DFT results

wurtzite CdTe (P63mc) by PBE0 => theoretical band gap 2.15 eV [experiment: CdTe (P63mc): band gap 1.47 eV (film, UV-Vis absorption)]
ScCu3In2O6 (C2/m), (001) plane strained biaxially by -1.2% by PBEsol => elastic strain energy 2.572 meV atom⁻¹, mean in-plane stress σ_∥ (positive = tensile) -2.347 GPa
MgFeO2 (Pmmm), ε_biax = +1% in the (001) plane, all other strains zero by PBEsol => net spin moment 0.00 μ_B/atom
ordered Sn0.125Si0.875C (P3m1) by PBE => direction-averaged hole mass m_h (harmonic mean) 0.621 m_0